Calculated properties

YSeF (P63/mmc) by DFT-PBEsol -> hole effective mass (harmonic mean over directions) 0.435 mₑ
O4Sn2Ti (P42/mbc), under biaxial strain of +3% in the (001) plane by DFT-r2SCAN -> hole effective mass (harmonic mean over directions) 0.980 mₑ, strain energy Es 11.51 meV per atom, mean in-plane stress σ∥ (positive = tensile) 4.044 GPa
Li2HgSiS3Se (Cc) by DFT-r2SCAN (remark: doubtful) -> hole effective mass (harmonic mean over directions) 0.811 mₑ
GeN8Si4Sn (Pm) by optB88-vdW -> hole effective mass (harmonic mean over directions) 1.289 mₑ
6H-zinc sulfide by DFT-r2SCAN -> hole effective mass (harmonic mean over directions) 0.436 mₑ [expt.: ZnS (phase not stated): hole mass 0.58 m_e (300 K, zincblende and wurtzite not distinguished)]
InGa7Se7S (P3m1) by rev-vdW-DF2 -> hole effective mass (harmonic mean over directions) 0.205 mₑ
Ag2CuO4P (P1) by DFT-r2SCAN -> hole effective mass (harmonic mean over directions) 2.653 mₑ
As4CdMgSi2 (I-4) by M11-L -> hole effective mass (harmonic mean over directions) 0.314 mₑ
H6Rb2Si (Fm-3m), under biaxial strain of -3% in the (111) plane by mTASK -> hole effective mass (harmonic mean over directions) 2.562 mₑ
AsBiCdO5 (P-1), +3% biaxial strain in (001), no Poisson relaxation by DFT-PBEsol (remark: doubtful) -> hole effective mass (harmonic mean over directions) 3.147 mₑ
BaLuCuS2Se (Cmcm) by vdW-DF2 -> hole effective mass (harmonic mean over directions) 0.580 mₑ
3R-molybdenum diselenide, uniaxial strain ε = -1% along [0001] by GFN1-xTB (tight binding) (remark: doubtful: it relaxed to a cell whose proportions differ from the given one's by over 8%) -> hole effective mass (harmonic mean over directions) 1.115 mₑ, strain energy Es 0.411 meV per atom, uniaxial stress σ (positive in tension) -0.689 GPa [expt.: MoSe2 (P63/mmc): hole mass 0.6 m_e (monolayer, 80 K, micro-ARPES)]